The reaction aniline → NHPh* + H* (by N-H scission) on bare copper(111) (0.88 nm² periodic slab model) was studied in RPBE//r2SCAN+rVV10 (remark: not checked against measurements), where its ΔE_rxn (separated reactants → adsorbed products, surface annealed) equals 1.33 eV.
As substituting for Si at the tetragonal MoSi2(110)/Ti-terminated TiN(111) coincidence interface (area per solute 0.71 nm², supercell with 4:9 surface cells, rotation angle 0.1°, in-plane strains in TiN of 0.9% and 0.6%) was studied in GGA-PBEsol (remark: the same calculation in r2SCAN missed its lab check; an idealized interface, with no sites tried inside the TiN; the conductor would break within itself first), where its Rice-Wang ΔW_sep per solute, solute retained on the cleaved TiN surface (< 0 embrittling) equals -1.07 eV.
H3O⁺-mediated Si–O bond hydrolysis in Si(OSiH3)2F–OSiH3 (SiO2 cluster model) in aqueous solution (extra explicit waters: 3, etchant: 1 M, mechanism: associative) was studied in PBE0-D3(BJ)/SMD//B3LYP-D4 (remark: this method missed its lab check; the change with temperature is unreliable; probably too high, as the hydronium must stay beside the bond), where its decadic logarithm of the Eyring–Polanyi rate per bond in s⁻¹ at 80 °C with etchant at 1 mol dm⁻³ equals -4.4 and its decadic logarithm of the Eyring–Polanyi rate per bond in s⁻¹ at 160 °C with etchant at 1 mol dm⁻³ equals -3.0.
the surface step CH2CH(CH)O* + O* → CH2CH(C)O* + OH* on the (321) face of molybdenum was studied in r2SCAN+rVV10//rev-vdW-DF2 (remark: the same calculation in rev-vdW-DF2 missed its lab check), where its activation barrier from reactants adsorbed at infinite separation equals 1.49 eV.
Within r²SCAN, Ti3SiC2 [P63/mmc] is found to have a cell length a of 3.067 Å, a unit-cell edge length c of 17.681 Å and a ΔHf (against diamond) of -0.97 eV atom⁻¹. In experiments on it, a = 3.066 Å (powder, X-ray diffraction).
Within LAK on r2SCAN geometries, an O atom (bonded to 2 In and 2 Zn; 3.90 Å from the defect) at an O vacancy (charge 0; the missing O was bonded to 1 In, 1 Ga and 2 Zn; nearest metals In at 1.7 Å, Ga at 1.7 Å, Zn at 2.4 Å, Zn at 2.8 Å and In at 3.6 Å) in am-InGaZnO4 (remark: such values missed their lab check; a learned potential made the glass) is found to have a ¹⁷O quadrupole coupling C_Q (eQV_zz/h) of 2.58 MHz.
the fifth transition state in the aqueous cleavage of the Zr-O bond of Zr(OH)3-OZr(OH)3 (a cluster model of ZrO2) by H3PO4 (3 further explicit waters, etchant at 1 mol/L, a path on which the metal first binds the new group; at this point: Zr-O breaks) was studied in B3LYP-D4/C-PCM, where its Zr(central)–O(leaving) bond length equals 3.106 Å and its imaginary frequency magnitude equals 109 1/cm.
HF attack on a GeF3-OSiH3 cluster representing oxidized SiGe with Ge–O bond rupture in aqueous medium (extra explicit waters: 3, etchant: 1 M, mechanism: associative) was studied in ωB97M-V/SMD//B3LYP-D4 (remark: this method missed its lab check; no saddle was found, so a constrained structure stands in for it; in ωB97M-V/SMD it lies below a neighboring minimum, so is no barrier from that side), where its Gibbs energy of activation Δ‡G for TS1 measured from the isolated reactants (formation of the Ge-O bond, 25 °C) equals 32.2 kJ mol⁻¹.